Calculated properties

According to r2SCAN+D3(BJ), AsRhSe (space group #198) (at a pressure of 10 GPa) (remark: without LO-TO splitting) has a top zone-centre optical mode of 309 1/cm.

According to PBEsol, SrMg3SnN4 (space group Cm) (remark: without LO-TO splitting) has a top zone-centre optical mode of 699 1/cm.

At the LDA level, Ga2STe (space group #160) (remark: without LO-TO splitting) shows a top zone-centre optical mode of 201 1/cm.

According to PBEsol, moissanite-6H (CSi) (biaxial ε∥ = +2%, (11-20) plane) (remark: without LO-TO splitting) has a top zone-centre optical mode of 891 1/cm. Experimentally, unstrained CSi (3-layer polytype, F-43m) has a highest zone-centre phonon of 795 cm⁻¹ (Raman).

According to r2SCAN, Au3V (space group #221) (remark: without LO-TO splitting) has a top zone-centre optical mode of 168 1/cm.

According to r2SCAN, Pb4MgTeSe4 (space group I4/m) (on the lattice of Pb4CdTeSe4) (remark: without LO-TO splitting) has a top zone-centre optical mode of 161 1/cm.

According to PBEsol, BaO4Y2 (space group #227) (biaxial ε∥ = +0.75%, (110) plane) (remark: without LO-TO splitting) has a top zone-centre optical mode of 551 1/cm.

According to PBEsol, GeO8Sn3 (space group #115) ((110) in-plane biaxial strain of +2%, no out-of-plane cell relaxation) (remark: without LO-TO splitting) has a top zone-centre optical mode of 718 1/cm.